DFT results

HSE06 hybrid DFT predicts that InCuCs2Cl6 in R3m, No. 160 has a calculated E_gap of 2.5 eV. isotropic Eliashberg theory in r2SCAN gives CuNaH3 in I4/mmm, No. 139 a T_c (iso. Eliashberg, r2SCAN) of 4.7 K. r2SCAN, of the electrons alone, at long wavelengths predicts that HfBeSe3 in Cmc2_1, No. 36 has a refractive index of 2.827 and a birefringence of 0.685. PET-OMAD, harmonic, on a structure that the potential relaxed and DFT didn't predicts that Ba4As2O in I4mm, No. 107 (element: Ba) has a frequency of the softest zone-centre optic mode with a machine-learning interatomic potential (negative when imaginary) of 30 cm^-1, a ML-potential frequency of the top Gamma-point phonon excluding the LO shift of 253 cm^-1, a minimum phonon frequency over cell-doubling q-points with a machine-learned interatomic potential (negative values denote imaginary frequencies) of -23 cm^-1, a wavenumber of the largest imaginary mode from a machine-learned force field (written as negative, 0 if absent) of -23 cm^-1 and a highest phonon wavenumber calculated with a machine-learning force field of 390 cm^-1. DFT (PBEsol) predicts that full-Heusler AlTiRu2 has a ρ_el-ph (T = 300 K, lowest-resistivity direction) of 21.82 μΩ cm, an electrical resistivity anisotropy ratio (max/min) of 1.00 and a ρ(300 K) for 8 nm × 8 nm wire of 32.2 μΩ cm. r2SCAN meta-GGA gives NbTiBa2O5S in P4mm, No. 99 a largest atomic magnetic moment of 0.29 μ_B, a magnetisation μ_0M of 0.00 T, an unsigned degree of spin polarisation at E_F of 0.0 % and an energetic preference for ferromagnetism over the lowest-lying alternative ordering of -9 meV per magnetic atom. r2SCAN meta-GGA predicts that Al2CO in Pmc2_1, No. 26 has a mean atomic volume of 11 Å³ per atom. DFT (PBEsol) predicts that RuO2 in P42/mnm (wavelength: 633, thickness: 200) has a lowest plasma energy E_p over electric-field directions of 3.63 eV, a width of the transparency window above the lowest plasmon of 0.00 eV, a R at 633 nm of 68 %, a LSPR quality factor −ε′/ε″ (λ = 633 nm) of 1.79, a lightness index L* of 60 and an a* (+ red, − green) of 43. r2SCAN meta-GGA gives Ag2KPS4 in I-42m, No. 121 an enthalpy of formation of -0.6 eV atom⁻¹. r2SCAN meta-GGA gives Ba3WO5Cl2 in Imm2 an e_33,max of 1.92 C/m2, a d_33,max of 38.2 pC/N, a highest longitudinal piezoelectric g constant of 216.1 mV m/N, a max. piezoelectric shear coefficient d_shear of 45.2 pC/N, a hydrostatic piezoelectric strain constant of 32.7 pC/N and a highest piezoelectric coupling k² for thickness-longitudinal vibration of 34.6 %. r2SCAN+U+V (U and V by linear response) predicts that TiNbS6 in Pm (element: Ti) has an energy gap at the r²SCAN+U+V level of 0.85 eV. r2SCAN meta-GGA gives Rh2MnSc in Fm-3m, No. 225 a net magnetic moment μ of 1.1 μB per atom. r2SCAN+rVV10 gives TaOI2 in Pmmn, No. 59 an enthalpy of formation of -1.5 eV atom⁻¹. r2SCAN meta-GGA predicts that TiSnO4 in Cmm2 has a D_calc of 5.65 g/cc, a formation energy with respect to competing phases of 24 meV per atom and an E_coh of 5.79 eV atom⁻¹. r2SCAN+rVV10 gives SnZr2Sb3 in Pmc2_1, No. 26 a mean atomic volume of 24 Å³ per atom. r2SCAN+rVV10 predicts that TaAs in I4_1md, No. 109 has a mean atomic volume of 17 Å³ per atom. r2SCAN+rVV10 gives Bi2GeTe4 in R-3m, No. 166 a wavenumber of the softest optical phonon of 30 cm^-1 and an ω_max(Γ) with LO–TO splitting of 155 cm^-1. DFT (PBEsol) gives YNi2Be3 in P6/mmm a ρ(300 K) for 8 nm × 8 nm wire of 17.0 μΩ cm. r2SCAN meta-GGA gives Al2Zn7Cu9Li in R3m, No. 160 a net magnetic moment μ of 0.0 μB per atom. r2SCAN meta-GGA gives WSb2O6 in Pc a mean atomic volume of 14 Å³ per atom. Measurements on WSb2O6 (P-1) find a volume of 14.04 Å³/atom (295 K, diffraction). r2SCAN meta-GGA gives YBaS2 in R-3m, No. 166 an enthalpy of formation of -2.3 eV atom⁻¹. HSE06 hybrid DFT gives TiGaLiO4 in P4_122, No. 91 a calculated min. direct gap of 4.36 eV. r2SCAN+rVV10 predicts that Pt3K4 in R-3m, No. 166 (remark: without LO-TO splitting) has a highest Γ-point phonon frequency of 205 cm^-1. r2SCAN+rVV10 predicts that Al3ScC3 in P6_3/mmc, No. 194 has a D_calc of 3.33 g/cc, a formation energy with respect to competing phases of -84 meV per atom and an E_coh of 6.02 eV atom⁻¹. r2SCAN meta-GGA gives ZrCu2Be3 in Cmmm a mean atomic volume of 12 Å³ per atom. r2SCAN+rVV10 predicts that WReTe2 in P-6 has a mean atomic volume of 27 Å³ per atom. HSE06 hybrid DFT predicts that PtFeLa2O6 in C2/m, No. 12 has a calculated min. direct gap of 1.33 eV. r2SCAN meta-GGA gives LiGeBr3 in R-3, No. 148 a high-frequency dielectric constant of 4.63. HSE06 hybrid DFT predicts that Na2LiBN2 in I4/mmm has an enthalpy of formation of -0.5 eV atom⁻¹. r2SCAN+rVV10 gives LuAgCd2Se4 in P3m1 a calculated E_gap of 1.3 eV. r2SCAN meta-GGA gives Mn2NaSbSe in P4mm, No. 99 a largest atomic magnetic moment of 4.08 μ_B, a magnetisation μ_0M of 0.00 T and an energetic preference for ferromagnetism over the lowest-lying alternative ordering of -375 meV per magnetic atom. a calculation of effective masses (r2SCAN on HSE06's structure, without spin-orbit coupling) gives Zn2AsN3 in Cmc2_1, No. 36 an average hole effective mass of 1.02 m0, an electron density-of-states effective mass of 0.21 m0, a lightest principal electron mass of 0.18 m0, a maximum directional electron effective mass of 0.24 m0, a CB to CB+1 separation ΔE at the CBM k-point of 2.35 eV and a hole density-of-states effective mass of 1.65 m0.